Calculated properties

With PET-OMat-S (machine-learned potential), we obtain for CuAu-ordered AlGaN2 (P-4m2) (external pressure of 12 GPa) an average lattice thermal conductivity at room temperature of 179.3 W/mK, a lattice thermal conductivity perpendicular to the c axis at room temperature of 198.3 W/mK, a lattice thermal conductivity parallel to c (300 K) of 141.3 W/mK and a directionally averaged lattice thermal conductivity at room temperature without isotope scattering of 197.2 W/mK.
Calculations on rutile tin dioxide (-4.5% uniaxial strain parallel to [110]) with PET-OMAD-S (machine-learned potential) yield an average lattice thermal conductivity at room temperature of 27.98 W/mK, a lattice thermal conductivity perpendicular to the c axis at room temperature of 24.66 W/mK, a lattice thermal conductivity parallel to c (300 K) of 34.61 W/mK and a directionally averaged lattice thermal conductivity at room temperature without isotope scattering of 29.04 W/mK. Measurements on unstrained SnO2 (P42/mnm) find a thermal conductivity of 30.3 W/(m K) (ceramic, 311 K, 98% SnO2, bulk density 6.62 g/cm3). Measurements on unstrained SnO2 (rutile, P42/mnm) find a thermal conductivity of 55 W/(m K) (in the basal plane). Measurements on unstrained SnO2 (tetragonal, P42/mnm) find a thermal conductivity of 51.4 W/(m K) (single crystal, along c, 298 K, laser flash).
With PBEsol, we obtain for yttrium orthovanadate (I4_1/amd) an average lattice thermal conductivity at room temperature of 8.579 W/mK, a lattice thermal conductivity perpendicular to the c axis at room temperature of 7.551 W/mK, a lattice thermal conductivity parallel to c (300 K) of 10.63 W/mK and a directionally averaged lattice thermal conductivity at room temperature without isotope scattering of 8.587 W/mK. As measured, it has a thermal conductivity of 9.6 W/(m K) (zircon, single crystal, along a, 300 K, undoped), a thermal conductivity of 8.9 W/(m K) (in the basal plane, 295 K, quasi-one-dimensional flash method) and a thermal conductivity of 9.5 W/(m K) (single crystal, along c, undoped, approximate literature average).
Calculations on Ba2RhNbO6 (Fm-3m) with PET-MAD-S 1.6 (machine-learned potential) yield an average lattice thermal conductivity at room temperature of 9.765 W/mK and a directionally averaged lattice thermal conductivity at room temperature without isotope scattering of 9.806 W/mK.
Calculations on In2BiSb (P-4m2) with PBEsol (remark: doubtful: two programs disagree under PBEsol) yield an average lattice thermal conductivity at room temperature of 4.382 W/mK, a lattice thermal conductivity perpendicular to the c axis at room temperature of 4.367 W/mK and a directionally averaged lattice thermal conductivity at room temperature without isotope scattering of 4.387 W/mK.
With PET-MAD-S 1.6+D3(BJ) (machine-learned potential), we obtain for KS2Sb (C2/c) (+1.5% uniaxial strain parallel to [010]) an average lattice thermal conductivity at room temperature of 1.512 W/mK and a directionally averaged lattice thermal conductivity at room temperature without isotope scattering of 1.517 W/mK. In the lab, unstrained KS2Sb (C2/c) shows a thermal conductivity of 1.58 W/(m K) (300 K).
With PET-OMat-S (machine-learned potential), we obtain for lithium aluminate (I4_1/amd) an average lattice thermal conductivity at room temperature of 19.18 W/mK, a lattice thermal conductivity perpendicular to the c axis at room temperature of 19.72 W/mK, a lattice thermal conductivity parallel to c (300 K) of 18.12 W/mK and a directionally averaged lattice thermal conductivity at room temperature without isotope scattering of 19.32 W/mK. Experimentally, LiAlO2 (P41212) has a thermal conductivity of 13.5 W/(m K) (300 K, experimental value quoted from Ortiz et al.).
Calculations on B1 aluminum nitride with r2SCAN yield an average lattice thermal conductivity at room temperature of 80.85 W/mK and a directionally averaged lattice thermal conductivity at room temperature without isotope scattering of 80.91 W/mK. In experiments on AlN (P63mc), the thermal conductivity is 180 W/(m K) (ceramic, sintered).
With PET-OMat-S+D3(BJ) (machine-learned potential), we obtain for magnesium metasilicate post-perovskite an average lattice thermal conductivity at room temperature of 17.95 W/mK and a directionally averaged lattice thermal conductivity at room temperature without isotope scattering of 18.25 W/mK. In experiments on MgSiO3 (enstatite, Pbca), the thermal conductivity is 4.5 W/(m K) (298 K, average of literature measurements, mostly 20-35 C).
With r2SCAN, we obtain for Mg4Zn3O7 (I4/mmm) an average lattice thermal conductivity at room temperature of 11.71 W/mK, a lattice thermal conductivity perpendicular to the c axis at room temperature of 13.43 W/mK and a directionally averaged lattice thermal conductivity at room temperature without isotope scattering of 11.98 W/mK.
With PET-MAD-S 1.6 (machine-learned potential), we obtain for stannite Cu2GeHgS4 an average lattice thermal conductivity at room temperature of 1.688 W/mK, a lattice thermal conductivity perpendicular to the c axis at room temperature of 1.883 W/mK, a lattice thermal conductivity parallel to c (300 K) of 1.299 W/mK and a directionally averaged lattice thermal conductivity at room temperature without isotope scattering of 1.700 W/mK.
With rVV10, we obtain for CdI2-type hafnium disulfide an average lattice thermal conductivity at room temperature of 10.36 W/mK, a lattice thermal conductivity perpendicular to the c axis at room temperature of 13.98 W/mK, a lattice thermal conductivity parallel to c (300 K) of 3.109 W/mK and a directionally averaged lattice thermal conductivity at room temperature without isotope scattering of 10.42 W/mK.